VCoSi [R-3m, #166]
functional: HSE06
calculated largest gap near EF: 0.590 eV
calculated E_gap (HOMO-LUMO): 0.590 eV

CsPO3 [Pnma]
functional: DD-RSH-CAM
calculated largest gap near EF: 9.735 eV
calculated E_gap (HOMO-LUMO): 9.735 eV

monoclinic LaVO4
functional: HSE06
calculated largest gap near EF: 5.277 eV
calculated E_gap (HOMO-LUMO): 5.277 eV
measured: optical gap 3.4 eV (roughly, from a Tauc plot that assumes an indirect gap, at room temperature, by diffuse reflectance, on a polycrystal)

tetragonal AgInS2, Y on the Ag site (Y_{Ag}), 1 in 8
functional: vdW-DF3-opt1
calculated largest gap near EF: 0.293 eV
calculated E_gap (HOMO-LUMO): 0.000 eV
measured: undoped AgInS2 (tetragonal chalcopyrite, I-42d): band gap 1.87 eV

In2Te3 [I41md, #109]
functional: PBEsol
calculated largest gap near EF: 1.204 eV
calculated E_gap (HOMO-LUMO): 1.204 eV
measured: In2Te3 (sphalerite, high-temperature, F-43m): band gap 1.0 eV (298 K, approximate)

Eu2OI2 [Ibam, #72]
functional: r2SCANh
calculated largest gap near EF: 0.702 eV
calculated E_gap (HOMO-LUMO): 0.702 eV
largest single-site spin moment (m_max): 6.791 Bohr magnetons

Ag3CuO2 [R-3m, #166], S on the O site (S_{O}), 1 in 8
functional: optPBE-vdW
calculated largest gap near EF: 0.253 eV
calculated E_gap (HOMO-LUMO): 0.253 eV

β-InSe, neutral Se monovacancy (V_{Se}), 32-atom cell
functional: LDA
calculated largest gap near EF: 0.353 eV
calculated E_gap (HOMO-LUMO): 0.353 eV
measured: undoped InSe (P63/mmc): band gap 1.34 eV (12 K, photoluminescence)